DFT results

hexagonal La5Sb3 in P6_3/mcm, no. 193 | GGA-PBE | formation energy from the elements: -1.01 eV/atom [experiment: formation enthalpy -853.7 kJ/mol (300 K, direct-reaction isoperibol calorimetry)]